DFT results

trigonal Rh$_7$Au$_2$ in P-31m by rMS-RPBEl (remark: doubtful: it includes the strain energy of another functional's geometry) => E$_f$ 0.1 eV atom⁻¹
Ti2Co2Ag in P4/mbm by DFT (PBEsol) => lowest q = 0 optical phonon frequency ν$_{opt}$ (minus sign if imaginary) 83.16 cm-1
VAu5As in P4/mmm, on the lattice of VPd5As by PBEsol+DMFT => computed E$_g$ 0.0 eV
orthorhombic YPt$_2$B$_2$ in Fddd by r2SCAN meta-GGA => E$_f$ -0.7 eV atom⁻¹
hexagonal TaCu$_5$ in P-62m by EAM (force field) => bulk modulus B$_0$ 134 GPa
hexagonal Nb$_3$Ni$_2$ in P6$_3$/mmc by HSE06 hybrid DFT => V/N 16 Å³ per atom
N in C2/m, at 0.5 GPa by HSE06+D3 => computed E$_g$ 9.4 eV; vs experiment: N2 (Pa-3): optical gap 8.5 eV (film, 6 K, VUV absorption)
orthorhombic Zn$_2$Ni$_{12}$CuAg in Cmmm, under biaxial strain of -2.25% in the (001) plane, other dimensions fixed by PET-OMat-S (machine-learned potential) => ΔE vs. the undeformed cell 15.35 meV atom⁻¹, ⟨σ$_∥$⟩ (tension positive) -10.04 GPa
fcc Ar in Fm-3m by DFT-LDA (remark: doubtful) => directionally averaged hole effective mass (harmonic mean) 3.239 m0
tetragonal SrMoPO$_2$ in P4/mmm by optB88-vdW => N(E) within ~0.2 eV of E$_F$ 0.331 states/eV per atom
Ni5Pd in P4/mmm, spins ferromagnetic by DFT (PBEsol) => magnetic moment per atom 0.6 Bohr magnetons per atom
monoclinic HfTa$_2$W$_8$ in C2/m by HSE06 hybrid DFT => V/N 17 Å³ per atom
hexagonal SbS in P6$_3$/mmc by r2SCAN meta-GGA => N(E) within ~0.2 eV of E$_F$ 0.429 states/eV per atom, average band velocity magnitude at E$_F$ 9.049 10⁵ m/s
rhombohedral Y$_6$WO$_{12}$ in R-3, uniaxially strained by +1% along [0001] by MACE-MPA-0 (machine-learned potential) => ΔE vs. the undeformed cell 0.835 meV atom⁻¹, uniaxial stress (+ tensile, − compressive) 1.889 GPa
BiFeO3 in R3c by GAM (remark: not the ground state; doubtful) => V/N 14 Å³ per atom; vs experiment: volume 12.48 Å³/atom (diffraction)
hexagonal ordered Ga$_{0.5}$Al$_{0.5}$Se in P-6m2, (0001)-plane biaxial strain: -2% by DD-r2SCANH => threshold energy for strong absorption (10 per micrometer) 3.951 eV, reflectance (589 nm) 20.20 %, real part of the complex refractive index at 589 nm 2.633, imaginary refractive index (589 nm) 0.000, real part of the complex refractive index at 193 nm 2.682, imaginary refractive index (193 nm) 2.151